DFT results

Within HSEsol, ScGaN2 [P-4m2] (+4.5% uniaxial strain along [100]) is found to have a theoretical band gap of 2.97 eV. Within PBE, Nb₂S₅ (niobium sulfide) [I4/mmm, No. 139] is found to have a lattice constant a of 6.492 Å, a lattice constant c of 11.47 Å, a density of 2.379 g/cm³ and a mean distance to the nearest neighbour of 2.333 Å. Within HSE06, ordered Ga₀.₆Al₀.₄N [R3m, No. 160] (under biaxial strain of -0.75% in the (0001) plane) is found to have a theoretical band gap of 3.70 eV. Experiment gives Ga0.6Al0.4N (alloy, wurtzite, P63mc) a band gap of 4.22 eV (film, 295 K, optical transmission). CoNiGeSi [P21] (+1.2% uniaxial strain along [010]) was studied in PET-OMAD-S (machine-learned potential), where its volume equals 11.5 Å³/atom. Within PBE, ZrGeSi2O8 [C2/m] (at 2 GPa) is found to have a theoretical band gap of 3.09 eV. ReMoO6 [Pmm2] was studied in WC, where its volume equals 13.5 Å³/atom. Within r2SCAN, LaTaO₄ (lanthanum tantalum oxide) [Cmc2₁, No. 36] (under biaxial strain of -3.6% in the (001) plane) is found to have a theoretical band gap of 4.16 eV. Within r2SCAN, Mn2Ag5O6 [P-31m] is found to have a magnetic moment of 0.54 μB/atom.